Calculated properties

| crystal | symmetry | case | theory | atomic volume [Å^3/atom] | observed |
|---|---|---|---|---|---|
| Nb2Hf2CN3 | Pm | +0.75% equibiaxial strain in (001) | r²SCAN | 11 | - |
| NiPtIr2Si4 | Pm | - | AM05 | 14 | - |
| MoNb5C3N3 | P3m1 | +0.75% equibiaxial strain in (0001) | r²SCAN | 11 | - |
| Ba2MnMoO6 | Fm-3m | +1.5% biaxial strain in the (001) plane | MACE-MPA-0+D3(BJ) (machine-learned potential) | 14 | unstrained Ba2MnMoO6 (Fm-3m): volume 13.62 Å³/atom (diffraction) |
| RuPdGe2 | Pmn21 | +0.75% biaxial strain in the (100) plane | GGA-PBE | 16 | - |
| PdTiSi2 | P4/mmm | - | LDA | 14 | - |
| Al6NP5 | C222 | - | GGA-PBE | 19 | - |
| NiRuGe4 | R-3m | - | GGA-PBEsol | 16 | - |
| HZO | P-4m2 | - | GGA-PBE | 11 | - |
| Zn4CdS5 | R3m | - | SevenNet-l3i5+D3(BJ) (machine-learned potential) | 21 | - |
| VTa3O10 | Cm | - | GGA-PBEsol | 17 | - |
| rock salt lead telluride | - | - | r²SCAN | 35 | volume 33.36 Å³/atom (120 K, diffraction) |
| MgH2 | Pnma | - | PET-OMAD-S (machine-learned potential) | 8 | MgH2 (P42/mnm): volume 10.27 Å³/atom (diffraction) |
| cadmium indium sulfide | I-4 | - | r²SCAN | 26 | CdIn2S4 (Fd-3m): volume 22.48 Å³/atom (diffraction) |
| ZnSn3O4 | R3m | - | LDA | 16 | - |
| Nb2TaTiN4 | P4/mmm | pressurized to 6 GPa | GGA-PBEsol | 10 | - |